DFT results

Within r2SCAN+rVV10, triclinic C₁₀H₁₆CdN₂O₄S₄ (space group P-1, no. 2) is found to have a V/N of 11 Å³/atom. Experimentally, it has a volume of 11.50 Å³/atom (294 K, diffraction).

monoclinic Sr₃CoNb₂O₉ (space group C2/m, no. 12) was studied in r2SCAN+U shifted to the HSE06 gap, where its refractive index n (λ → ∞) equals 2.14, its high-frequency relative permittivity equals 4.58, its refractive index at 589 nm equals 2.21, its long-wavelength Δn equals 0.020, its Δn(589 nm) equals 0.020 and its Abbe coefficient equals 20.

Within r2SCAN+rVV10, monoclinic Ca₂LaAgTe₄ (space group P2/m, no. 10) is found to have a stiffness matrix element C46 of 5.5 GPa.

Within r²SCAN, monoclinic Sr₈PtIn₂ (space group C2/m, no. 12) is found to have a stiffness matrix element C44 of 14.2 GPa, a stiffness matrix element C55 of 8.0 GPa, a stiffness matrix element C66 of 15.8 GPa, a stiffness matrix element C15 of -3.8 GPa, a stiffness matrix element C25 of 2.1 GPa and a stiffness matrix element C35 of -3.1 GPa.